First-principles data

In experiments on LiCrO2 (R-3m), the ordered moment is 2.68 μB (for Cr, neutron diffraction). LiCrO2 (C2/m, monoclinic) was studied in GGA-PBEsol, where its m_h* (harmonic average over directions) equals 2.187 m0 and its maximum site-projected spin moment equals 2.607 μ_B.
ordered Hf0.75Ti0.25O2 (P4/mmm, tetragonal) was studied in GGA-PBE (remark: doubtful), where its m_h* (harmonic average over directions) equals 0.654 m0.
ordered MoS1.5Se0.5 (P3m1, trigonal) (+3% isotropic strain within the (0001) plane) was studied in GFN1-xTB (tight binding) (remark: doubtful: it relaxed to a cell whose proportions differ from the given one's by over 8%), where its m_h* (harmonic average over directions) equals 1.238 m0, its strain-induced change in total energy equals 17.54 meV atom⁻¹ and its ⟨σ_∥⟩ (tension positive) equals 4.841 GPa.
Within LDA (VWN), tetragonal BaO2 (I4/mmm, tetragonal) (under uniaxial strain of +2% in the [100] direction) is found to have a m_h* (harmonic average over directions) of 2.730 m0.
Li2TaAsO6 (R-3, rhombohedral) was studied in GGA-PBE, where its m_h* (harmonic average over directions) equals 2.553 m0, its isotropic shear modulus μ (Hill approximation) equals 112.4 GPa, its modulus of elasticity (Hill average) equals 273.6 GPa, its elastic modulus C11 equals 297.5 GPa and its elastic modulus C12 equals 53.46 GPa.
wadsleyite (Mg2SiO4) (Imma) (-0.5% uniaxial strain along [001]) was studied in GGA-PBEsol (remark: doubtful), where its m_h* (harmonic average over directions) equals 2.286 m0.
Pb2ZrTiO6 (Pmm2) was studied in GGA-PBEsol (remark: doubtful), where its m_h* (harmonic average over directions) equals 0.526 m0.
Within r²SCAN, ordered Mg0.5Zn0.5O (Cm, monoclinic) is found to have a m_h* (harmonic average over directions) of 0.971 m0.
K2TaNbO6 (P4mm, tetragonal) was studied in WC, where its m_h* (harmonic average over directions) equals 1.525 m0.
LiBiZr2O6 (P4/mmm, tetragonal) was studied in GGA-PBE (remark: doubtful), where its m_h* (harmonic average over directions) equals 1.676 m0.
Within GFN1-xTB (tight binding), TiSi4C5 (R3m, rhombohedral) is found to have a m_h* (harmonic average over directions) of 1.284 m0, an isotropic shear modulus μ (Hill approximation) of 97.87 GPa, a modulus of elasticity (Hill average) of 251.0 GPa, an elastic modulus C11 of 367.3 GPa and an elastic modulus C12 of 130.3 GPa.
Within r²SCAN, demicheleite-(Cl) (BiSCl) (+1% isotropic strain within the (001) plane) is found to have a m_h* (harmonic average over directions) of 0.828 m0.
Within DFT-LDA, Na2SeO3 (P321, trigonal) (+0.75% isotropic strain within the (0001) plane) is found to have a m_h* (harmonic average over directions) of 7.778 m0.
Within GGA-PBE, In4Ga4P5As3 (P1) is found to have a m_h* (harmonic average over directions) of 0.071 m0 and a total energy with respect to the Cm configuration with 50% unlike-atom pairs of -2.359 meV atom⁻¹.
InB5N6 (P-62m, hexagonal) was studied in r²SCAN+D3(BJ) (remark: doubtful), where its m_h* (harmonic average over directions) equals 0.732 m0.
HfZr4O10 (I4/m) (-0.75% biaxial strain in the (001) plane) was studied in GGA-PBEsol, where its m_h* (harmonic average over directions) equals 0.699 m0, its strain-induced change in total energy equals 2.619 meV atom⁻¹ and its ⟨σ_∥⟩ (tension positive) equals -4.803 GPa.
Sr2TiSnO6 (P4/mmm, tetragonal) (pressurized to 2 GPa) was studied in PBE+U (remark: doubtful), where its m_h* (harmonic average over directions) equals 1.157 m0.
monoclinic WO3 (P21/c, monoclinic) (under uniaxial strain of +2% in the [100] direction) was studied in GGA-PBE (remark: doubtful), where its m_h* (harmonic average over directions) equals 1.732 m0.
Within r²SCAN, ordered Sc0.5Al0.5N (Cm, monoclinic) (-0.5% isotropic strain within the (010) plane) is found to have a m_h* (harmonic average over directions) of 2.784 m0.
Within GGA-PBE, GeHfO2S (P4/mmm, tetragonal) (remark: doubtful) is found to have a m_h* (harmonic average over directions) of 1.817 m0.
CaCo2O4 (Pnma, orthorhombic) (under uniaxial strain of +0.5% in the [100] direction) was studied in GGA-PBEsol (remark: doubtful), where its m_h* (harmonic average over directions) equals 8.845 m0.
Al2InN3 (P-3m1) (-1% biaxial strain in the (0001) plane) was studied in GGA-PBE (remark: doubtful), where its m_h* (harmonic average over directions) equals 0.687 m0.
Within GGA-PBEsol, Sc2GaAlO6 (P-6m2, hexagonal) (under uniaxial strain of -1.6% in the [0001] direction) is found to have a m_h* (harmonic average over directions) of 1.075 m0, a strain-induced change in total energy of 1.896 meV atom⁻¹ and a uniaxial normal stress (compression negative) of -3.295 GPa.
Within revTPSS, LaBiAl2O6 (P-3m1, trigonal) is found to have a m_h* (harmonic average over directions) of 1.889 m0.
BaLi2Se2 (I4/mmm, tetragonal) was studied in GGA-PBE, where its m_h* (harmonic average over directions) equals 0.562 m0.
GeAsO3 (Fm-3m) was studied in GGA-PBEsol, where its m_h* (harmonic average over directions) equals 0.968 m0.
Within PW91, ZrSiO4 (F-43m, cubic) (cell parameters taken from GeSiO4) (remark: doubtful) is found to have a m_h* (harmonic average over directions) of 2.646 m0.
Within r²SCAN+D3(BJ), NbOBr3 (C2/m, monoclinic) (remark: doubtful) is found to have a m_h* (harmonic average over directions) of 1.017 m0.
Within GGA-PBEsol, YScGaN3 (P3m1, trigonal) is found to have a m_h* (harmonic average over directions) of 0.618 m0.
HfGe2Si3N8 (Cm, monoclinic) (+2.4% axial strain along [001] at fixed cross-section) was studied in GGA-PBEsol (remark: doubtful), where its m_h* (harmonic average over directions) equals 0.836 m0.
Within DFT-LDA, Cd3Zn2S3Se2 (R3m, rhombohedral) is found to have a m_h* (harmonic average over directions) of 0.244 m0.
Within r²SCAN, matlockite-type SrFCl (P4/nmm, tetragonal) is found to have a m_h* (harmonic average over directions) of 1.627 m0.